First-principles data

Formula & Space group & Case & expt. & Theory & Remark & Result \\
\hline
trigonal Pt2CuAl2 & #156 & - & - & EAM (force field) & - & C11 119.9 GPa; C12 129.9 GPa; C13 85.40 GPa; C33 158.2 GPa; C44 13.87 GPa \\
tetragonal KLiSnN2 & #115 & +1% (100) biaxial strain & - & GGA-PBEsol & doubtful & hole conductivity effective mass (directional harmonic mean) 1.840 m0 \\
trigonal In2AlSb3 & #156 & - & - & PBE+D3 & - & atomic volume 33.9 Å^3/atom \\
cubic Mo6CoPt & #200 & - & - & GGA-PBE & - & density of states within about 0.2 eV of the Fermi energy 1.104 states/eV per atom; spin polarization ratio near the Fermi energy -21.90 %; max. atomic spin moment m_s 1.167 μ_B \\
rhombohedral graphite (C) & #166 & +2% (0001) biaxial strain & unstrained C (diamond, Fd-3m): highest zone-centre phonon = 1332 cm⁻¹ (single crystal, Raman) & r2SCAN+rVV10 & without LO-TO splitting & top zone-centre optical mode 1475 cm^-1 \\
Heusler-type Mn3Si & - & - & formation enthalpy = -137 kJ/mol, or -0.356 eV/atom (298 K) & GGA-PBEsol & doubtful & E_form -0.39 eV per atom \\
tetragonal BaYCu2O5 & #123 & (001) in-plane biaxial strain of -2.25%, no out-of-plane cell relaxation & - & GGA-PBE & - & calculated electronic band gap 0.00 eV \\
monoclinic GaAlAs2 & #8 & +1.5% strain applied along the [100] axis & - & GFN1-xTB (tight binding) & - & atomic volume 23.0 Å^3/atom \\
Cu2Te & Cmcm & - & Cu2Te (phase not stated): formation enthalpy = -10 kcal/mol (298 K) & SevenNet-l3i5 (machine-learned potential) & - & E_form 0.09 eV per atom \\
GeSe & - & isolated sheet, +1% equibiaxial in-plane strain & - & DFT-LDA & - & average nearest-neighbor distance 2.486 Å; thickness t measured between outermost atomic centres 2.600 Å; minimum first-shell coordination distance d_min of Ge 2.486 Å; largest Ge–ligand distance in the first coordination shell 2.650 Å \\
rhombohedral Sc2O3 & #167 & - & Sc2O3 (Ia-3): volume = 11.92 Å³/atom (diffraction) & PET-OMat-S (machine-learned potential) & - & atomic volume 12.0 Å^3/atom \\
Li2HfWO6 & R3 & +3.6% uniaxial strain along [0001], other dimensions held & - & HSE06@PBE & - & calculated electronic band gap 4.76 eV \\